DFT results

With r2SCAN+U, we obtain for FeVO4 (space group P-1) a shear modulus of elasticity of 19 GPa and a Young's modulus of 44 GPa.
With r2SCAN meta-GGA, we obtain for IrRu3B4 (space group P-6m2, no. 187) (slab: large) (remark: −1.02 eV on another face) a DFT-r2SCAN H2O adsorption energy of -0.80 eV.
Calculations on La2NdCuAl2O9 (space group Imma) with r2SCAN meta-GGA yield a ΔE_f of -3.14 eV per atom.
Calculations on orthorhombic LaTiO3 (space group Pnma) with r2SCAN meta-GGA yield a density of 6.27 g/cc, an energy relative to competing phases of -18 meV atom⁻¹ and a cohesive energy E_c of 6.95 eV per atom.
With HSE06 hybrid DFT, we obtain for α-strontium pyrovanadate a calculated E_gap of 5.06 eV. When Sr2V2O7 (P-1) is measured, the band gap is 2.97 eV (powder, UV-visible absorption edge).
Calculations on Al3VO6 (space group C2) (ion: H, by: interstitial, directions: 1) with r2SCAN+U (on a learned potential's structures, which DFT didn't relax again where its forces were small, with any size correction from that potential's own relaxations) yield a diffusion barrier of interstitial hydrogen along the most favourable path of 0.15 eV.
Calculations on the (10-10) facet of Sc2CS (space group P63/mmc, no. 194) with r2SCAN meta-GGA yield a surface energy σ of 1.26 J/m².
With the study of doping limits (r2SCAN+rVV10, against HSE06's band edges), we obtain for γ-indium(III) selenide (space group P61, no. 169) a p-type pinning energy relative to the VBM of 0.50 eV, an n-type doping limit below the conduction band minimum of -0.23 eV and a lower of the n-type and p-type doping limits of -0.23 eV.